First-principles data

Experimentally, Li (Im-3m) has a volume of 21.61 Å³/atom (293 K, diffraction).
Q: What does PBE give for body-centered cubic Li?
A: The V/N is 20.2 Å³/atom.

Q: What does r²SCAN give for Th<sub>2</sub>N<sub>2</sub>Se [I4/mmm, tetragonal] (remark: without LO-TO splitting)?
A: The highest Γ-point phonon frequency is 568 cm^-1.

Task: estimate the r²SCAN result for 2H-SiGe (+2% [1-100] uniaxial strain, lateral dimensions fixed).
Answer: frequency of the lowest Γ-point optical mode (negative values denote imaginary frequencies) 76.67 cm^-1

Task: estimate the MACE-MPA-0 (machine-learned potential) result for Cd<sub>4</sub>MnSe<sub>5</sub> [R3m, rhombohedral].
Answer: formation energy per atom -0.59 eV atom⁻¹

Q: What does PBEsol give for ZrO<sub>2</sub> [P4<sub>2</sub>/nmc, tetragonal] (remark: doubtful)?
A: The ⟨d<sub>NN</sub>⟩ is 2.073 Å and the ⟨d⟩ from the Zr site to its 4 NNs is 2.073 Å.

As measured, unstrained GdCo3B2 (P6/mmm) has a saturation moment per atom of 1.07 μB.
Q: What does LDA (VWN) give for GdCo<sub>3</sub>B<sub>2</sub> [P6/mmm, hexagonal] (+3% [0001] uniaxial strain, lateral dimensions fixed)?
A: The net spin moment is 1.15 μB/atom.

Q: What does PBE give for Ta<sub>3</sub>NbO<sub>10</sub> [Pm, monoclinic]?
A: The formation energy per atom is -2.82 eV atom⁻¹.

In the lab, unstrained NiWO4 (wolframite, P2/c) shows a band gap of 2.97 eV.
Task: estimate the r2SCAN+rVV10 result for wolframite-type NiWO<sub>4</sub> (+1% strain applied along the [100] axis) (remark: not the ground state).
Answer: calculated electronic band gap 1.72 eV

Q: What does PBEsol give for a freestanding sheet of TaMoSeTe<sub>3</sub>?
A: The formation energy per atom is -0.40 eV atom⁻¹.

Q: What does MACE-MPA-0+D3(BJ) (machine-learned potential) give for wurtzite InSb [P63mc] (+1.6% biaxial strain in the (0001) plane, other dimensions held)?
A: The frequency of the lowest Γ-point optical mode (negative values denote imaginary frequencies) is 34.93 cm^-1.

Task: estimate the r²SCAN result for NaGaSeTe [P4mm, tetragonal].
Answer: formation energy per atom -0.39 eV atom⁻¹

Task: estimate the PBEsol result for RuNiSi<sub>2</sub> [P2<sub>1</sub>, monoclinic] (biaxially strained by -3.6% in the (001) plane).
Answer: V/N 11.5 Å³/atom

Task: estimate the rev-vdW-DF2 result for SnReTe<sub>4</sub> [P-6m2, hexagonal].
Answer: V/N 28.3 Å³/atom

Task: estimate the PBE+U result for YAgCr2O6 [Pmn21].
Answer: net spin moment 0.40 μB/atom

Q: What does HSE06@PBE give for AlNbO<sub>4</sub> [Cmmm, orthorhombic] (+3% [001] uniaxial strain, lateral dimensions fixed)?
A: The calculated E<sub>g</sub> (direct) is 3.590 eV.

Q: What does MACE-MPA-0 (machine-learned potential) give for Tl6VNbO8 [Amm2] (remark: doubtful: it relaxed to a cell whose proportions differ from the given one's by over 8%; without LO-TO splitting)?
A: The highest Γ-point phonon frequency is 797 cm^-1.

Q: What does r²SCAN give for a freestanding sheet of HfZrSe<sub>4</sub> (both in-plane lattice constants changed by +2%)?
A: The E<sub>vac</sub> − E<sub>VBM</sub> is 6.12 eV.

Task: estimate the PBEsol result for Ti<sub>2</sub>SiV [P4/mmm, tetragonal] (remark: doubtful).
Answer: average electron speed at the Fermi level 2.221 10⁵ m/s

Q: What does rVV10 give for Bi<sub>5</sub>SbSe<sub>2</sub>Te<sub>7</sub> [P3m1, trigonal]?
A: The formation energy per atom is -0.24 eV atom⁻¹.

Q: What does r²SCAN give for TiNbCN [Cm, monoclinic]?
A: The unit-cell edge length a is 13.50 Å, the b lattice parameter is 3.083 Å, the c-axis length is 6.191 Å, the calculated density is 6.632 g/cm3, the ⟨d<sub>NN</sub>⟩ is 2.152 Å and the β angle of the conventional unit cell is 103.5 deg.

Q: What does PBE give for BaSrBi<sub>6</sub> [P4/mmm, tetragonal] (-2% strain applied along the [100] axis)?
A: The uniaxial stress σ (positive in tension) is -0.314 GPa.

Q: What does RPBE give for Ag3FBr2 [P-3m1]?
A: The V/N is 23.0 Å³/atom.

Task: estimate the WC result for a sheet of Sb2SeTe2 (+1.5% uniaxial strain along a shortest lattice vector, other dimensions held).
Answer: orientationally averaged effective hole mass (harmonic average) 0.550 m_e

Task: estimate the PBE result for a freestanding sheet of ScBiSb<sub>2</sub>Se<sub>2</sub>Te<sub>4</sub> (uniaxially strained by +1.5% along a shortest lattice vector) (remark: doubtful).
Answer: E<sub>vac</sub> − E<sub>VBM</sub> 5.46 eV